Calculated properties

Measurements on NaNbO3 (Pbcm) find a volume of 11.88 Å³/atom (diffraction). PBE+D3(BJ)-ATM+SOC gives sodium metaniobate (R3m, No. 160) a cell volume per atom of 12.5 Å^3/atom.

MACE-MPA-0 (machine-learned potential) gives GeO8Si2Ti (Imm2, No. 44) a formation enthalpy of -2.59 eV atom⁻¹.

MACE-MPA-0+D3(BJ) (machine-learned potential) predicts that YLuO3 (P21/m) has a bulk modulus of 160 GPa.

DFT (PBEsol) gives niobium monophosphide (P-6m2, No. 187) (with the lattice vectors of MoP) a density of states N(E) averaged over approximately EF ± 0.2 eV of 0.288 states/eV per atom and an average band velocity magnitude at EF of 3.695 10⁵ m/s.